Calculated properties

When inverse spinel Fe2NiO4 in Imma is calculated with DFT-r2SCAN, the orientation-averaged shear modulus G is 72.9 GPa, the orientation-averaged Young's modulus is 195 GPa and the Poisson coefficient ν in the isotropic approximation is 0.337. As measured, Fe2NiO4 (Fd-3m) has a Young's modulus of 180 GPa and a Poisson's ratio of 0.327 (polycrystal, 298 K). As measured, Fe2NiO4 (trevorite, Fd-3m) has a shear modulus of 71.3 GPa (ultrasonic).
When spinel Sn3N4 in Fd-3m is calculated with BEEF-vdW, the orientation-averaged shear modulus G is 92.8 GPa, the orientation-averaged Young's modulus is 231 GPa, the Poisson coefficient ν in the isotropic approximation is 0.246, the elastic constant C11 is 234 GPa, the elastic constant C12 is 111 GPa and the elastic constant C13 is 111 GPa. When it is measured, the shear modulus is 64 GPa (γ, spinel, nanoindentation).
When BrNaO3 in P213 is calculated with revPBE, the orientation-averaged shear modulus G is 11.0 GPa, the orientation-averaged Young's modulus is 27.3 GPa, the Poisson coefficient ν in the isotropic approximation is 0.234, the elastic constant C11 is 31.1 GPa, the elastic constant C12 is 10.0 GPa and the elastic constant C13 is 10.0 GPa. Experimentally, it has a shear modulus of 16.68 GPa (cubic, single crystal, 298 K, Hill average of single-crystal constants, adiabatic, ultrasonic pulse), a Poisson's ratio of 0.265 (cubic, single crystal, 298 K, Hill average of single-crystal constants, adiabatic, ultrasonic pulse), a C11 of 54.5 GPa (cubic, single crystal, 298 K) and a C12 of 19.1 GPa (cubic, single crystal, 298 K).
We ran vdW-DF2 on monazite LaO4P and found that its orientation-averaged shear modulus G is 47.8 GPa, its orientation-averaged Young's modulus is 124 GPa, its Poisson coefficient ν in the isotropic approximation is 0.300, its elastic constant C11 is 217 GPa, its elastic constant C12 is 65.1 GPa and its elastic constant C13 is 62.6 GPa. Measurements on it find a shear modulus of 52 GPa (monazite), a Young's modulus of 133 GPa (polycrystal) and a Poisson's ratio of 0.28 (monazite).
We ran HSE06+D3 on BNaO8Si3 in P-1 and found that its orientation-averaged shear modulus G is 52.0 GPa, its orientation-averaged Young's modulus is 128 GPa, its Poisson coefficient ν in the isotropic approximation is 0.232, its elastic constant C11 is 235 GPa, its elastic constant C12 is 13.9 GPa and its elastic constant C13 is 53.0 GPa.
We ran DFT-r2SCAN on dioptase (CuSiO3·H2O) and found that its orientation-averaged shear modulus G is 43.7 GPa, its orientation-averaged Young's modulus is 114 GPa, its Poisson coefficient ν in the isotropic approximation is 0.309, its elastic constant C11 is 159 GPa, its elastic constant C12 is 74.5 GPa and its elastic constant C13 is 63.2 GPa.
We ran vdW-DF-cx on rhombohedral BiFeO3 in R3c and found that its orientation-averaged shear modulus G is 40.1 GPa, its orientation-averaged Young's modulus is 108 GPa, its Poisson coefficient ν in the isotropic approximation is 0.347, its elastic constant C11 is 225 GPa, its elastic constant C12 is 136 GPa and its elastic constant C13 is 62.4 GPa. Experimentally, it has a C11 of 215 GPa (by acoustic pump-probe spectroscopy, on a single crystal).
We ran RPBE on In in I4/mmm and found that its orientation-averaged shear modulus G is 4.08 GPa, its orientation-averaged Young's modulus is 11.7 GPa, its Poisson coefficient ν in the isotropic approximation is 0.436, its elastic constant C11 is 39.6 GPa, its elastic constant C12 is 22.7 GPa and its elastic constant C13 is 29.6 GPa. As measured, it has a shear modulus of 3.6 GPa, a Young's modulus of 10.8 GPa (annealed), a Poisson's ratio of 0.441 (polycrystal, 298 K), a C11 of 44.5 GPa (single crystal, 293 K), a C12 of 39.5 GPa (single crystal, 293 K) and a C13 of 41.51 GPa (bct, single crystal, 300 K).